Computed values

formula & space group & case & theory & result & measured \\
\hline
ordered Ga0.25Al0.75Sb & No. 38 & - & PBEsol & computed maximum bandgap in the neighbourhood of the Fermi energy 0.464 eV; computed HOMO-LUMO energy gap ΔEHL 0.464 eV & - \\
ordered Ge0.2Si0.8O2 & No. 22 & - & vdW-DF3-opt2 & computed maximum bandgap in the neighbourhood of the Fermi energy 4.983 eV; computed HOMO-LUMO energy gap ΔEHL 4.983 eV & - \\
Sr7H12Br2 & No. 174 & neutral bromine vacancy (VBr) (15-fold site), periodic cell with 63 atoms & LDA & computed maximum bandgap in the neighbourhood of the Fermi energy 2.121 eV; computed HOMO-LUMO energy gap ΔEHL 0.415 eV & - \\
InGa2Al4N7 & No. 160 & selenium-for-nitrogen substitution (SeN) (site 5 of 7), substituted fraction x = 1/21 & vdW-DF3-opt1 & computed maximum bandgap in the neighbourhood of the Fermi energy 0.588 eV; computed HOMO-LUMO energy gap ΔEHL 0.000 eV & - \\
K2Na3AuO4 & No. 12 & - & DD-r2SCANH & computed maximum bandgap in the neighbourhood of the Fermi energy 4.790 eV; computed HOMO-LUMO energy gap ΔEHL 4.790 eV & - \\
rhombohedral CrCl3 & R-3 & - & vdW-DF-cx & computed maximum bandgap in the neighbourhood of the Fermi energy 1.580 eV; computed HOMO-LUMO energy gap ΔEHL 1.580 eV & optical gap 1.76 eV (single crystal, low-temperature absorbance) \\
PdSiS2Se & No. 12 & arsenic-for-selenium substitution (AsSe), substituted fraction x = 1/6 & HSE06 & computed maximum bandgap in the neighbourhood of the Fermi energy 1.064 eV; computed HOMO-LUMO energy gap ΔEHL 1.064 eV; net μ_spin per cell 1 Bohr magnetons; largest local magnetic moment (spin contribution) 0.168 Bohr magnetons & - \\
ordered In0.4Al0.6P & No. 119 & tin-for-phosphorus substitution (SnP) (next to 4 In), substituted fraction x = 1/25 & DD-RSH-CAM & computed maximum bandgap in the neighbourhood of the Fermi energy 1.254 eV; computed HOMO-LUMO energy gap ΔEHL 0.000 eV; net μ_spin per cell 1 Bohr magnetons; largest local magnetic moment (spin contribution) 0.210 Bohr magnetons & - \\